Computed values

According to Boltzmann equation in r2SCAN+rVV10, monoclinic SnAs (space group C2/m, #12) (temperature: 300) has an average κL at 300 K (BTE, r2SCAN) of 8.46 W/(m·K), a lattice thermal conductivity along the least conductive direction at 300 K (BTE, r2SCAN) of 2.03 W/(m·K), a ratio of κL in the most conductive direction to that in the least conductive at 300 K (Boltzmann transport, r²SCAN) of 7.93, a mean relative phonon linewidth at 300 K (BTE, r2SCAN) of 0.50 % and a ratio of coherence conductivity κc to total lattice thermal conductivity κL at 300 K (BTE with the r2SCAN functional) of 1.00 %.
As measured, Sr2TiO4 (I4/mmm) has a formation enthalpy of -2288 kJ/mol, or -3.387 eV/atom (298 K, Kubaschewski's thermochemical tables). At the HSE06 level, K2NiF4-type Sr2TiO4 shows a formation enthalpy of -3.16 eV atom⁻¹.
At the PBEsol level, hexagonal Nb3SiC3 (space group P6_3/mmc, #194) shows a G-modulus of 160 GPa and a modulus of elasticity of 401 GPa.
At the r2SCAN level, YIrH6 (space group R-3m) shows a volume of 8.6 A^3/atom.